Simulation summary

compound, space group, theory, result, experiment
aluminum bismuth oxide (AlBiO4), No. 152, DFT (r2SCAN), density 5.401 g/cm³; mean distance to the nearest neighbour 1.798 Å; lattice constant a 5.141 Å; lattice constant c 12.09 Å; mean distance from the Bi site to its 4 nearest neighbours 1.992 Å, -
ordered Sn0.2Ge0.7Si0.1, No. 1, DFT (r2SCAN), density 5.197 g/cm³; mean distance to the nearest neighbour 2.473 Å; lattice constant a 5.837 Å; lattice constant b 7.130 Å; lattice constant c 7.132 Å; mean distance from Ge to its 4 nearest neighbours 2.504 Å, -
CuTaO3, R-3, hybrid DFT (HSE06), density 8.060 g/cm³; mean distance to the nearest neighbour 1.963 Å; lattice constant a 5.299 Å; lattice constant c 14.87 Å; mean distance from the Ta site to its 3 nearest neighbours 1.932 Å, -
NbSbS, Immm, DFT (r2SCAN), density 6.702 g/cm³; mean distance to the nearest neighbour 2.592 Å; lattice constant a 3.591 Å; lattice constant b 5.494 Å; lattice constant c 12.39 Å; mean distance from the Sb site to its 6 nearest neighbours 2.836 Å, -
AlPS4, No. 82, DFT (PBEsol), density 2.351 g/cm³; mean distance to the nearest neighbour 2.092 Å; lattice constant a 5.529 Å; lattice constant c 8.606 Å; mean distance from the S site to its first shell of neighbours 2.055 Å, -
intermetallic Cs2CaCdBi2, No. 115, DFT (r2SCAN), density 5.553 g/cm³; mean distance to the nearest neighbour 3.428 Å; lattice constant a 5.219 Å; lattice constant c 9.180 Å; mean distance from the Bi site to its 4 nearest neighbours 3.155 Å, -
ZrBa6Se6S2, No. 139, DFT (r2SCAN), density 4.455 g/cm³; mean distance to the nearest neighbour 2.990 Å; lattice constant a 9.123 Å; lattice constant c 13.02 Å; mean distance from S to its nearest neighbour 2.628 Å; mean distance from Se to its nearest neighbour 2.927 Å, -
Rb2SeSO5, No. 1, hybrid DFT (HSE06), density 3.038 g/cm³; mean distance to the nearest neighbour 1.878 Å; lattice constant a 5.184 Å; lattice constant b 5.556 Å; lattice constant c 7.525 Å; mean distance from the Rb site to its first shell of neighbours 3.068 Å, -
lead tin cadmium telluride (Pb2Sn2CdTe5), No. 156, DFT (r2SCAN), density 6.715 g/cm³; mean distance to the nearest neighbour 3.014 Å; lattice constant a 4.555 Å; lattice constant c 19.30 Å; mean distance from the Cd site to its 2 nearest neighbours 2.840 Å, -
GeSi6C, No. 111, DFT (r2SCAN), density 3.003 g/cm³; mean distance to the nearest neighbour 2.136 Å; lattice constant a 5.198 Å; lattice constant c 5.181 Å; mean distance from the Ge site to its 4 nearest neighbours 2.354 Å, -
cobalt rhodium silicide (CoRh3Si8), No. 221, DFT (r2SCAN), density 5.715 g/cm³; mean distance to the nearest neighbour 2.330 Å; lattice constant a 5.562 Å; mean distance from Co to its 8 nearest neighbours 2.290 Å; mean distance from Rh to its 8 nearest neighbours 2.451 Å, -
Na2K, P63/mmc, DFT (PBEsol), density 1.009 g/cm³; mean distance to the nearest neighbour 3.869 Å; lattice constant a 7.330 Å; lattice constant c 12.04 Å; mean distance from the K site to its 16 nearest neighbours 4.353 Å, "a = 7.49, c = 12.29 Å (diffraction)"
LaYTl2Te4, P2/m, DFT (r2SCAN), density 6.495 g/cm³; mean distance to the nearest neighbour 3.227 Å; lattice constant a 7.906 Å; lattice constant b 4.560 Å; lattice constant c 8.546 Å; β of the conventional cell 107.9 °, -
BSi2Bi, No. 122, DFT (r2SCAN), density 5.896 g/cm³; mean distance to the nearest neighbour 2.215 Å; lattice constant a 5.449 Å; lattice constant c 10.47 Å; mean distance from the Bi site to its 4 nearest neighbours 2.685 Å, -
TaLaCaSrO6, No. 8, hybrid DFT (HSE06), density 6.146 g/cm³; mean distance to the nearest neighbour 2.116 Å; lattice constant a 10.06 Å; lattice constant b 5.949 Å; lattice constant c 5.892 Å; β of the conventional cell 123.6 °, -
monoclinic CaC2-II, -, hybrid DFT (HSE06), density 2.198 g/cm³; mean distance to the nearest neighbour 1.684 Å; lattice constant a 6.620 Å; lattice constant b 4.181 Å; lattice constant c 7.298 Å; β of the conventional cell 106.5 °, "density 2.17 g/cm³ (II, X-ray density), a = 6.6, b = 4.19, c = 7.31 Å (83 K, on the paper's own axes)"